At the PBE+D4 level, fcc Ca in Fm$\bar{3}$m, no. 225 (+2% biaxial (111) strain at constant perpendicular cell length) shows a density of states within about 0.2 eV of the Fermi level of 1.322 states/eV per atom, a mean Fermi velocity of 3.957 10⁵ m/s, a Drude plasma energy (mean over directions) of 4.216 eV, a Drude plasma energy (along c) of 4.178 eV, a resistivity times mean free path, ρλ (mean over directions) of 12.70 10⁻¹⁶ Ω m² and a resistivity times mean free path, ρλ (in the basal plane) of 12.85 10⁻¹⁶ Ω m².
According to GGA-PBEsol, Cu in Fm-3m (at 1.5 GPa) has a density of states within about 0.2 eV of the Fermi level of 0.298 states/eV per atom, a mean Fermi velocity of 10.88 10⁵ m/s, a Drude plasma energy (mean over directions) of 9.104 eV and a resistivity times mean free path, ρλ (mean over directions) of 6.488 10⁻¹⁶ Ω m². Experimentally, Cu (Fm-3m) at ambient pressure has a plasma energy of 8.9 eV.
According to r²SCAN, YAs in Fm$\bar{3}$m, no. 225 (at the lattice parameters of ScAs) has a density of states within about 0.2 eV of the Fermi level of 0.098 states/eV per atom, a Drude plasma energy (mean over directions) of 2.893 eV and a resistivity times mean free path, ρλ (mean over directions) of 49.11 10⁻¹⁶ Ω m².
According to r²SCAN, B2 CoAl in Pm-3m (+0.75% uniaxial strain along [110]) has a density of states within about 0.2 eV of the Fermi level of 0.349 states/eV per atom, a Drude plasma energy (mean over directions) of 3.794 eV, a resistivity times mean free path, ρλ (mean over directions) of 19.74 10⁻¹⁶ Ω m², an energy relative to the unstrained cell of 0.717 meV/atom and a uniaxial stress, positive in tension of 2.629 GPa.
At the GGA-PBE level, hexagonal close-packed Mg shows a density of states within about 0.2 eV of the Fermi level of 0.381 states/eV per atom and a mean Fermi velocity of 9.950 10⁵ m/s.
According to GGA-PBEsol, AlNi in P4/mmm, no. 123 (at the lattice parameters of NiZn) has a density of states within about 0.2 eV of the Fermi level of 0.503 states/eV per atom, a mean Fermi velocity of 5.987 10⁵ m/s and a largest spin moment on one atom of 0.000 μB.
According to r²SCAN, L12 ScPt3 in Pm-3m has a density of states within about 0.2 eV of the Fermi level of 0.679 states/eV per atom and a mean Fermi velocity of 4.036 10⁵ m/s.
According to GGA-PBE, W$_2$Zr in Fd$\bar{3}$m, no. 227 ((110)-plane biaxial strain: -0.5%) has a density of states within about 0.2 eV of the Fermi level of 0.459 states/eV per atom.
At the GGA-PBEsol level, AlCuRu$_2$ in I$\bar{4}$m2, no. 119 shows a density of states within about 0.2 eV of the Fermi level of 0.957 states/eV per atom, a mean Fermi velocity of 2.616 10⁵ m/s, a shear modulus (Hill average) of 70.62 GPa, a Young's modulus (Hill average) of 192.1 GPa, an elastic constant C11 of 286.1 GPa and an elastic constant C12 of 176.1 GPa.
At the DFT-LDA level, L10 NiCu in P4/mmm (remark: doubtful) shows a density of states within about 0.2 eV of the Fermi level of 1.080 states/eV per atom.
According to r2SCAN+D4, Ba$_2$N in R$\bar{3}$m, no. 166 ((0001)-plane biaxial strain: -2.4%) has a density of states within about 0.2 eV of the Fermi level of 0.562 states/eV per atom and a mean Fermi velocity of 3.018 10⁵ m/s.
At the GGA-PBEsol level, cubic LaH$_2$ ((001)-plane biaxial strain: +1%) shows a density of states within about 0.2 eV of the Fermi level of 0.321 states/eV per atom, a mean Fermi velocity of 5.038 10⁵ m/s, a Drude plasma energy (mean over directions) of 3.917 eV, a Drude plasma energy (in the basal plane) of 3.875 eV, a Drude plasma energy (along c) of 4.000 eV and a resistivity times mean free path, ρλ (mean over directions) of 16.84 10⁻¹⁶ Ω m². When LaH2 (Fm-3m) is measured, the plasma energy is 3.88 eV (film, ellipsometry).
According to revPBE+D3(BJ), LiBa in Pm$\bar{3}$m, no. 221 has a density of states within about 0.2 eV of the Fermi level of 1.317 states/eV per atom and a mean Fermi velocity of 3.980 10⁵ m/s.
According to optB88-vdW, B2 AgMg (+2.4% biaxial (110) strain at constant perpendicular cell length) has a density of states within about 0.2 eV of the Fermi level of 0.289 states/eV per atom, a mean Fermi velocity of 12.84 10⁵ m/s, a Drude plasma energy (mean over directions) of 8.447 eV, a resistivity times mean free path, ρλ (mean over directions) of 9.356 10⁻¹⁶ Ω m² and a mean in-plane stress, positive in tension of 3.480 GPa.
At the GGA-PBE level, V2C in P-3m1 shows a density of states within about 0.2 eV of the Fermi level of 0.510 states/eV per atom.
According to GGA-PBE, omega-phase Ti (P = 6 GPa) (remark: doubtful: the average over energy may be far from the value at the Fermi level itself, and can even change the other way) has a density of states within about 0.2 eV of the Fermi level of 0.927 states/eV per atom.
According to GGA-PBE, diamond cubic Sn has a density of states within about 0.2 eV of the Fermi level of 0.081 states/eV per atom.
According to AM05, VNbCN in P3m1 has a density of states within about 0.2 eV of the Fermi level of 0.506 states/eV per atom and a mean Fermi velocity of 3.706 10⁵ m/s.
According to GGA-PBE, Ni3CdN in Pm-3m (+2% biaxial strain in the (001) plane) has a density of states within about 0.2 eV of the Fermi level of 0.658 states/eV per atom, an energy relative to the unstrained cell of 8.270 meV/atom and a mean in-plane stress, positive in tension of 5.186 GPa.
At the GGA-PBEsol level, NbC$_2$ in P6/mmm, no. 191 shows a density of states within about 0.2 eV of the Fermi level of 0.444 states/eV per atom, a mean Fermi velocity of 8.397 10⁵ m/s, a Drude plasma energy (mean over directions) of 10.23 eV, a Drude plasma energy (in the basal plane) of 10.10 eV, a Drude plasma energy (along c) of 10.48 eV and a resistivity times mean free path, ρλ (mean over directions) of 4.245 10⁻¹⁶ Ω m².
At the GGA-PBEsol level, TaWNb2 in Fm-3m (on the lattice of TaWMo2) shows a density of states within about 0.2 eV of the Fermi level of 0.922 states/eV per atom, a mean Fermi velocity of 6.835 10⁵ m/s, a Drude plasma energy (mean over directions) of 9.321 eV and a resistivity times mean free path, ρλ (mean over directions) of 4.634 10⁻¹⁶ Ω m².
According to GGA-PBE, TiHf$_2$C$_2$N in P$\bar{3}$m1, no. 164 has a density of states within about 0.2 eV of the Fermi level of 0.184 states/eV per atom.
According to r²SCAN, alpha-Sc has a density of states within about 0.2 eV of the Fermi level of 1.923 states/eV per atom, a mean Fermi velocity of 2.375 10⁵ m/s, a Drude plasma energy (mean over directions) of 3.792 eV, a Drude plasma energy (in the basal plane) of 3.087 eV, a Drude plasma energy (along c) of 4.907 eV and a resistivity times mean free path, ρλ (mean over directions) of 9.089 10⁻¹⁶ Ω m².
According to r²SCAN, AuCu3-type In$_3$Y ((001)-plane biaxial strain: -1.5%) has a density of states within about 0.2 eV of the Fermi level of 0.427 states/eV per atom, a Drude plasma energy (mean over directions) of 6.537 eV, a Drude plasma energy (in the basal plane) of 6.671 eV, a Drude plasma energy (along c) of 6.261 eV, a resistivity times mean free path, ρλ (mean over directions) of 11.33 10⁻¹⁶ Ω m² and a resistivity times mean free path, ρλ (in the basal plane) of 10.89 10⁻¹⁶ Ω m².
According to GGA-PBEsol, rock-salt TaC in Fm-3m has a density of states within about 0.2 eV of the Fermi level of 0.311 states/eV per atom, a mean Fermi velocity of 9.643 10⁵ m/s, a Drude plasma energy (mean over directions) of 8.287 eV and a resistivity times mean free path, ρλ (mean over directions) of 6.964 10⁻¹⁶ Ω m². Measurements on it find a plasma energy of 7.9 eV (fit to optical phase data).
According to r2SCAN+SOC, IrCuGa2 in P4/mmm (on the lattice of IrCuAl2) has a density of states within about 0.2 eV of the Fermi level of 0.319 states/eV per atom and a mean Fermi velocity of 5.408 10⁵ m/s.
According to r²SCAN, VWCN in P3m1 has a density of states within about 0.2 eV of the Fermi level of 0.165 states/eV per atom, a mean Fermi velocity of 2.953 10⁵ m/s, a Drude plasma energy (mean over directions) of 1.949 eV, a Drude plasma energy (in the basal plane) of 2.009 eV, a Drude plasma energy (along c) of 1.825 eV and a resistivity times mean free path, ρλ (mean over directions) of 40.60 10⁻¹⁶ Ω m².
At the GGA-PBE level, rocksalt ScSb ((110)-plane biaxial strain: -0.5%) shows a density of states within about 0.2 eV of the Fermi level of 0.181 states/eV per atom, a mean Fermi velocity of 6.635 10⁵ m/s, an energy relative to the unstrained cell of 0.603 meV/atom and a mean in-plane stress, positive in tension of -0.624 GPa.
According to WC, TiZrMo$_2$N$_4$ in P4mm, no. 99 has a density of states within about 0.2 eV of the Fermi level of 0.628 states/eV per atom.
According to r²SCAN, VH$_2$ in Fm$\bar{3}$m, no. 225 (at the lattice parameters of NbH$_2$) has a density of states within about 0.2 eV of the Fermi level of 0.418 states/eV per atom, a mean Fermi velocity of 3.635 10⁵ m/s, a spin polarisation near the Fermi level of 33.68 % and a largest spin moment on one atom of 1.472 μB.
At the r²SCAN level, NaCl-type SnAs (+2% axial strain in the [001] direction) shows a density of states within about 0.2 eV of the Fermi level of 0.312 states/eV per atom, a mean Fermi velocity of 14.89 10⁵ m/s, a Drude plasma energy (mean over directions) of 8.723 eV, a Drude plasma energy (in the basal plane) of 8.840 eV, a Drude plasma energy (along c) of 8.484 eV and a resistivity times mean free path, ρλ (mean over directions) of 9.649 10⁻¹⁶ Ω m².
According to DFT-LDA, D022 Al$_3$V (remark: doubtful) has a density of states within about 0.2 eV of the Fermi level of 0.204 states/eV per atom.